{"formula": "GeSiC2", "sg": "P-4m2", "xc": "DFT (PBE)", "volume per atom [Å³ per atom]": 11.4}
{"formula": "Pt7Sb", "sg": "Fm-3m", "xc": "DFT (PBEsol)", "electron-phonon resistivity at 300 K [μΩ·cm]": 42.7}
{"formula": "marcasite-type FeSe2", "sg": "Pnnm", "case": "-2.4% biaxial strain in the (100) plane", "xc": "hybrid DFT (HSE06)", "calculated min. direct gap [eV]": 1.993}
{"formula": "MgKSb", "sg": "P4/nmm", "xc": "DFT (PBEsol)", "lattice parameter a [Å]": 4.781, "c-axis lattice parameter [Å]": 8.217, "mass density [g/cm³]": 3.274, "mean nearest-neighbour distance [Å]": 3.141, "mean interatomic distance between antimony and its 4 nearest neighbouring atoms [Å]": 2.915, "experiment": "a = 4.812, c = 8.202 Å (diffraction)"}
{"formula": "rock-salt HfN", "case": "(001) in-plane biaxial strain of +3%", "xc": "DFT (PBEsol)", "electronic density of states near the Fermi level (within about 0.2 eV) [states/eV per atom]": 0.311, "⟨vF⟩ [10⁵ m/s]": 10.51, "Drude plasma energy ħω_p averaged over directions [eV]": 8.951, "free-carrier plasma energy in the ab plane [eV]": 8.823, "Drude ħω_p (c-axis component) [eV]": 9.204, "direction-averaged resistivity scaling figure of merit (ρ0λ) [10⁻¹⁶ Ω m²]": 6.781, "experiment": "HfN (Fm-3m): plasma energy 8.09 eV (film, 295 K, Drude-Lorentz fit to published optical spectra), plasma energy 8.01 eV (film, 295 K, Drude-Lorentz fit to published optical spectra)"}
{"formula": "Ti3NbN4", "sg": "Cmmm", "xc": "MACE-MPA-0 (machine-learned potential)", "bulk modulus B [GPa]": 262}
{"formula": "wurtzite BN", "xc": "DFT (PBEsol)", "vt (polycrystal) [km/s]": 10.54, "elastic Debye temperature θD [K]": 1904, "experiment": "transverse speed of sound 11450 m/s (wurtzite, orientational average, inelastic X-ray scattering), Debye temperature 1400 K (wurtzite, 300 K)"}
{"formula": "Nb2SiAs", "sg": "P63/mmc", "xc": "PET-OMAD-S (machine-learned potential)", "lowest zone-center optical phonon frequency (negative if imaginary) [1/cm]": 108.3}
{"formula": "wurtzite CdS", "sg": "P63mc", "xc": "DFT (PBEsol)", "remark": "without LO-TO splitting", "highest optical phonon frequency at Γ [1/cm]": 296, "experiment": "CdS (F-43m): highest zone-centre phonon 246 cm⁻¹ (film, 4.1 nm, 100 K, in situ resonant Raman)"}
{"formula": "Ni3In2S2", "sg": "R-3m", "xc": "DFT (r2SCAN)", "calculated band-gap energy [eV]": 0.00}
{"formula": "AlSb", "sg": "F-43m", "case": "uniaxial strain ε = -1.5% along [110]", "xc": "SevenNet-0 (machine-learned potential)", "volume per atom [Å³ per atom]": 30.1, "experiment": "unstrained AlSb (F-43m): volume 28.86 Å³/atom (diffraction)"}
{"formula": "SiTiN2", "sg": "R-3m", "xc": "PET-MAD-S 1.6 (machine-learned potential)", "formation energy per atom [eV/atom]": -1.11}
{"formula": "strontiofluorite (SrF2)", "case": "(001) in-plane biaxial strain of -1.2%", "xc": "DFT (PBEsol)", "volume per atom [Å³ per atom]": 15.8, "experiment": "unstrained SrF2 (Fm-3m): volume 16.26 Å³/atom (diffraction)"}
{"formula": "zinc-blende AlAs", "sg": "F-43m", "case": "uniaxial strain ε = +0.75% along [111]", "xc": "DFT (PBEsol)", "bulk modulus B [GPa]": 71, "experiment": "unstrained AlAs (zincblende, F-43m): bulk modulus 77 GPa"}
{"formula": "Al3CuAg", "sg": "P3m1", "xc": "SevenNet-l3i5 (machine-learned potential)", "lowest zone-center optical phonon frequency (negative if imaginary) [1/cm]": 78.43}
{"formula": "β-BiKS2", "xc": "DFT (PBE)", "volume per atom [Å³ per atom]": 27.8, "experiment": "volume 27.18 Å³/atom (293 K, diffraction)"}